Computed values

Task: estimate the r2SCANh result for Ge23O48As (space group C2).
Answer: heat of formation -1.7 eV per atom

Task: estimate the DFT (PBEsol) result for the Pd-Au-Zn compound Pd6AuZn (space group Fm-3m).
Answer: heat of formation -0.2 eV per atom

Task: estimate the HSE06+D3 result for GaCdSbS (space group R3m).
Answer: heat of formation -0.5 eV per atom

Q: What does r2SCAN meta-GGA give for the barium neodymium chromium oxide BaNd2Cr2O7 (space group I4/mmm)?
A: The heat of formation is -3.1 eV per atom.

Task: estimate the r2SCAN meta-GGA result for the K-Pd-Pb compound K6PdPb2 (space group R-3m).
Answer: heat of formation -0.2 eV per atom

Task: estimate the HSE06 hybrid DFT result for lanthanum cobalt oxide (space group C2/c).
Answer: heat of formation -2.5 eV per atom
Measurements on LaCoO3 (R-3c) find a formation enthalpy of -1232 kJ/mol, or -2.554 eV/atom (powder, 298.15 K, acid solution calorimetry).

Q: What does r2SCAN meta-GGA give for the niobium carbide Nb3C2 (space group Fddd)?
A: The heat of formation is -0.6 eV per atom.

Task: estimate the HSE06 hybrid DFT result for SrSm2O4 (space group Fd-3m).
Answer: heat of formation -3.3 eV per atom

Q: What does r2SCAN+U give for Ca3Mn2O7 (space group Cmc21)?
A: The heat of formation is -2.7 eV per atom.

Task: estimate the r2SCAN meta-GGA result for the lead oxide Pb3O5 (space group Cmce).
Answer: heat of formation -1.0 eV per atom

Task: estimate the r2SCAN meta-GGA result for SnZnCu2Te3Se (space group P1).
Answer: heat of formation -0.3 eV per atom

Q: What does rev-vdW-DF2 give for HgP (space group R-3m)?
A: The heat of formation is 0.0 eV per atom.